Simulation summary

MgLaZn2In [I-4m2] | DFT (PBEsol) | density of states within about 0.4 eV of the Fermi energy: 0.568 states/eV per atom
Hf3ZrIn3 [P6_3/m], neutral interstitial Zr (Zr_i), 28-atom simulation cell | hybrid DFT (HSE06) | density of states within about 0.4 eV of the Fermi energy: 0.514 states/eV per atom
GaSF [Pnnm], two-dimensional structure, N = 2 layers | HSE06+D3 | mean nearest-neighbour distance: 1.938 Å | vertical height h between the lowest and highest atoms: 10.18 Å | average spacing between neighboring layers: 5.892 Å
argutite (GeO2), Co atom occupying a Ge lattice site (Co_Ge), 1 out of 16 | hybrid DFT (HSE06) | computed largest Eg near the Fermi energy: 1.821 eV | computed ε(lowest unoccupied) − ε(highest occupied): 1.821 eV | cell spin magnetic moment: 3 μ_B | largest atomic spin magnetic moment: 2.426 μ_B [lab value: undoped GeO2 (rutile, P42/mnm): band gap = 4.68 eV (10 K, optical absorption)]
CaMg5Se6 [P31m] | PET-MAD-S 1.6 (machine-learned potential) (remark: doubtful: the cell and its end members may not have kept one structure) | ΔH_mix relative to MgSe (P63mc) and CaSe (P63mc): 28.18 meV atom⁻¹
Sr3CoC3P3 [P6_3/m] | DFT (r2SCAN) | volume: 22.9 A^3/atom
Ga4P2AsSb [Cm] | hybrid DFT (HSE06) | computed band-gap energy: 0.29 eV
Ga5P2AsSb2 [Imm2] | DFT (r2SCAN) | volume: 24.0 A^3/atom
ZnWO4 [P2_1/c], (001) slab, t_film = 5.1 Å | HISS | computed Eg^dir: 5.083 eV
YZr4N4 [I4/m] | PET-OMAD-S (machine-learned potential) (remark: without LO-TO splitting) | highest optical phonon frequency at Γ: 520 cm-1
L12 YbIn3, (111) slab, t_film = 7.9 Å | DFT (PBEsol) | density of states within about 0.2 eV of the Fermi energy: 1.160 states/eV per atom
Ta3Al [Pm-3n] | r2SCAN+rVV10 | density of states within about 0.4 eV of the Fermi energy: 1.127 states/eV per atom